Computed values

YScInN3(010) surface (space group Imm2, No. 44), 7.0 Å slab by optB88-vdW → ionization potential 4.14 eV
ordered AlP0.5As0.5 (space group P-4m2, No. 115), germanium-for-phosphorus substitution, dopant: Ge, 12.5% by LAK (remark: doubtful) → M_tot per cell 0.333 Bohr magnetons, largest local spin magnetic moment μ_spin 0.098 Bohr magnetons
WSSe (space group P-6m2), neutral W vacancy (next to 6 Se), 24-atom cell, from the pure elements by PET-OMat-S+D3(BJ) (machine-learned potential) → ΔE_f 4.42 eV
NiSe (space group P4/nmm), sheet, 1 layer by PBE+D3(BJ) (remark: doubtful) → average DOS within approximately ±0.2 eV of the Fermi level 1.905 states/eV per atom
Ga3P2Sb (space group Imm2, No. 44) by r2SCAN+rVV10 → computed band-gap energy 0.83 eV [measured: Ga3P2Sb (alloy, F-43m): band gap 1.65 eV (film)]
W2Mo2S3Se5 (space group P3m1), neutral S vacancy (site 3 of 3), 36-atom cell by PBE+D3(BJ) → mean radial shift ⟨Δr⟩ of the defect's first neighbours (negative if inward) 0.011 Å, greatest distance moved by any host atom 0.091 Å
zinc-blende Sn0.5Si0.5 by GFN1-xTB (tight binding) → Debye temperature from elastic wave velocities 254.9 K
carborundum (SiC) (space group Cmc21, No. 36), phosphorus-for-carbon substitution (site 1 of 2), +2% (11-20) epitaxial strain, dopant fraction 1/16 by GGA-PBEsol → lattice parameter along the a axis 3.106 Å, b 5.441 Å, length of lattice vector c 10.28 Å, avg. dopant–NN distance (4 neighbors) 2.178 Å, volume change per atom 1.461 %
Pt2IrNiSi4 (space group Pm, No. 6) by DFT-LDA → average DOS within approximately ±0.4 eV of the Fermi level 0.245 states/eV per atom
TiTaCo2Si2(100) surface (space group Pmn21, No. 31), 5.5 Å slab by PET-OMat-S (machine-learned potential) → γ_surf 2.63 J/m²
PdAl2 (space group Fm-3m, No. 225), neutral aluminum vacancy, in the aluminum-rich limit, using a cell of 48 atoms by SevenNet-0 (machine-learned potential) → ΔE_f 1.95 eV
AlBAs2 (space group R3m), neutral As-on-Al antisite, 28-atom cell by DFT-LDA → mean radial shift ⟨Δr⟩ of the defect's first neighbours (negative if inward) 0.110 Å, greatest distance moved by any host atom 0.226 Å